Simulation summary

PET-MAD-S 1.6 (machine-learned potential) predicts that monoclinic TaSbNbVO10 (Pm, #6) has a volume of 15 Å³ per atom.

HSE03 predicts that a sheet of Ga2SeS has a valence band maximum below the vacuum level of 6.4 eV.

PBE predicts that trigonal SnSi5 (P3m1, #156) has an elastic constant C44 of 45.48 GPa, a Poisson's ratio (Hill) of 0.221, an empirically estimated Vickers hardness of 7.721 GPa, a polycrystalline P-wave velocity of 6.738 km/s, a transverse sound velocity v_t of the polycrystalline aggregate of 4.030 km/s and an elastic-constant Debye temperature T_D of 468.4 K.

rVV10 predicts that a neutral Mo vacancy (site 1 of 2) in Mo2V2SeTe7 (P3m1) (36-atom cell, from the pure elements) has an E_form of 3.0 eV.

PBEsol predicts that the tetragonal Ru2GaAl (1 1 0) surface (P4/mmm, #123) (d_slab = 8.4 Å) has an average distance from each atom to its closest neighbor of 2.559 Å, a distance between the top and bottom atomic planes of the slab of 6.541 Å and a shortest interatomic contact of 2.541 Å.

LDA gives a neutral Cu-on-Mo antisite (next to 8 Al and 2 Cu) in Mo2CuNiAl8 (P4/mmm) (24-atom cell, from the pure elements) (remark: doubtful: it includes the strain energy of another functional's geometry) an E_form of 2.1 eV.

LDA gives the rhombohedral ZnGePAs (11-20) surface (R3m, #160) (d_slab = 7.8 Å) a valence band maximum below the vacuum level of 5.3 eV.

PBEsol gives a neutral Mg vacancy in MgYAg (P31m) (27-atom cell, from the pure elements) an E_form of 1.6 eV.

PBE gives the M'-yttrium orthotantalate (0 1 0) surface (P2/c, #13) (d_slab = 5.5 Å) a theoretical lowest direct bandgap of 4.679 eV. Experimentally, bulk YTaO4 (C2/c) has a band gap of 5.0 eV (transmittance).

r²SCAN predicts that cubic CaCd3 (Pm-3m, #221) (remark: doubtful) has a mean Fermi speed of 8.575 10⁵ m/s.

LDA predicts that NbWCrN3 (P3m1) has a mean density of states in a window of roughly ±0.4 eV centred on E_F of 0.526 states/eV per atom.

HSE06 predicts that selenium-site arsenic (As_Se) (next to 2 Pt and 1 V) in monoclinic VPtSe2Te2 (Pm, #6) (sublattice concentration 1/8) has a net spin magnetisation per cell of 4.377 Bohr magnetons and a largest local magnetic moment (spin contribution) of 1.480 Bohr magnetons.

PBEsol predicts that rhombohedral Rb4Au7Sn2 (R-3m, #166) has a mean density of states in a window of roughly ±0.4 eV centred on E_F of 0.261 states/eV per atom.

LDA gives zinc-site indium (In_Zn) (site 6 of 6) in trigonal Zn3S2Se (P3m1, #156) (sublattice concentration 1/18) (remark: doubtful: it includes the strain energy of another functional's geometry) a substitutional energy of 1.9 eV.

PBEsol gives the (11-20) surface of HgZnSe2 (P3m1) (6.2 Å film) a surface formation energy of 0.2 J m-2.

PBE predicts that monoclinic Fe2CoNiB4 (Pm, #6) (remark: doubtful: it includes the strain energy of another functional's geometry) has an E_f of -0.3 eV per atom.